First-principles data

rocksalt cesium chloride (under 3 GPa) was studied in DFT-PBEsol, where its cell volume per atom equals 35.7 Å³ per atom. In experiments on CsCl (Fm-3m) at ambient pressure, the volume is 43.24 Å³/atom (diffraction).
Within PET-OMAD-S (machine-learned potential), Zn3Ca2Si (R-3m, No. 166) is found to have a cell volume per atom of 18.5 Å³ per atom.
Within DFT (LDA), BiCuSbCl (P3m1, No. 156) (under 0.5 GPa) is found to have a cell volume per atom of 28.0 Å³ per atom.
Within AM05, Mo2WZrN4 (P2/m, No. 10) is found to have a cell volume per atom of 10.3 Å³ per atom.
InGa3As4 (Cm) was studied in rSCAN, where its cell volume per atom equals 24.2 Å³ per atom.
orthorhombic perovskite calcium titanium oxide was studied in DFT-PBEsol, where its cell volume per atom equals 11.0 Å³ per atom. In the lab, it shows a volume of 11.17 Å³/atom (298 K, diffraction).
In5Zn (R32, No. 155) (+1% isotropic strain within the (0001) plane) was studied in DFT-PBEsol, where its cell volume per atom equals 24.4 Å³ per atom.
Within DFT-r2SCAN, WRu2Co (P4/mmm) is found to have a cell volume per atom of 13.3 Å³ per atom.
CrTiCa2O6 (P4/mmm, No. 123) (under 8 GPa) was studied in PET-OMat-S (machine-learned potential), where its cell volume per atom equals 10.9 Å³ per atom.
Within DFT-PBE, Pt3MgN3F3 (Pm, No. 6) is found to have a cell volume per atom of 13.9 Å³ per atom.
Within DFT-PBE, alpha-Al2O3 (R-3c) is found to have a cell volume per atom of 8.8 Å³ per atom. In the lab, it shows a volume of 8.47 Å³/atom (diffraction).
Pb2Sn2Se3Te (P4/mmm, No. 123) was studied in DFT-PBEsol, where its cell volume per atom equals 28.8 Å³ per atom.